Computed values

Formula, Space group, Functional, Cell volume per atom [Å³ per atom], observed
Li4Zn3Ga, "P-4m2, #115", r²SCAN, 14.2, -
Ti2VO4, "Fdd2, #43", r²SCAN+U, 10.6, -
InCl2, Pnna, HSE, 34.1, -
CdIn2Se2S2, F-43m, r²SCAN+rVV10, 24.7, -
CePdHg, P-62m, r²SCAN, 23.2, -
Y4RuCd, F-43m, r²SCAN, 26.3, -
DyCo3Si2, "P6/mmm, #191", r²SCAN, 13.3, -
ScHf4N5, "I4/m, #87", r²SCAN, 11.5, -
Sc5ZrN6, C2/m, r²SCAN, 11.5, -
AgSbCl4, "P2/c, #13", r²SCAN+rVV10, 26.9, -
InSb4Te7, P-3m1, r²SCAN+rVV10, 32.2, -
La6PrTe8, "Fm-3m, #225", r²SCAN+rVV10, 35.6, -
Ti2TaMo2, "R-3m, #166", r²SCAN, 16.4, -
C15 HfCo2, Fd-3m, r²SCAN, 13.6, volume = 13.68 Å³/atom (diffraction)
NiAs-type MgTe, P63/mmc, HSEsol, 25.6, MgTe (P63mc): volume = 33.00 Å³/atom (diffraction)
Nb2C, "P-3m1, #164", r²SCAN, 14.1, -
hexagonal PdTe, -, r²SCAN, 21.7, volume = 21.17 Å³/atom (diffraction)
Cs2LiNbSe4, "Fddd, #70", r²SCAN+rVV10, 34.5, -
Y2ZrO5, "Cmc21, #36", r²SCAN, 15.7, -
Na4Ni5O10, "P-1, #2", r²SCAN+U, 10.2, -
KBaBi2O6, "I-42m, #121", r²SCAN, 15.6, -
3C-AlN, -, HSE, 10.4, AlN (P63mc): volume = 10.43 Å³/atom (diffraction)
InGeTe3, "R-3, #148", vdW-DF-cx, 30.9, -
Cd5OS4, "I-4m2, #119", r²SCAN+rVV10, 22.8, -